In2AlSb3 in No. 44
functional: r2SCAN
compression modulus: 47 GPa

Sr2SnPbO6 in No. 225
functional: r2SCAN
V/N: 14.3 A^3/atom

Li3RuNi3O8 in No. 166
functional: PBE
density of states within about 0.4 eV of the Fermi energy: 0.562 states/eV per atom
spin polarisation near the Fermi level: 28.01 %
largest local spin magnetic moment μ_spin: 0.876 μB

Sn3C in No. 156
functional: vdW-DF
DOS at the Fermi level: 0.557 states/eV per atom

Pd6GeSi2 in No. 174, -1.5% isotropic strain within the (0001) plane
functional: PBEsol
calculated E_gap: 0.00 eV

Li2CoRhO4 in No. 12, -0.5% isotropic strain within the (100) plane
functional: PET-OMat-S (machine-learned potential)
V/N: 8.9 A^3/atom

cubic perovskite SrCoO3 in No. 221, -1% isotropic strain within the (001) plane
functional: PET-OMat-S (machine-learned potential)
V/N: 11.5 A^3/atom
experiment: unstrained SrCoO3 (Pm-3m): volume 11.23 Å³/atom (diffraction)

SrRuO3 in No. 62, under uniaxial strain of -3% in the [001] direction
functional: SevenNet-l3i5 (machine-learned potential)
V/N: 12.5 A^3/atom
experiment: unstrained SrRuO3 (Pnma): volume 12.08 Å³/atom (diffraction)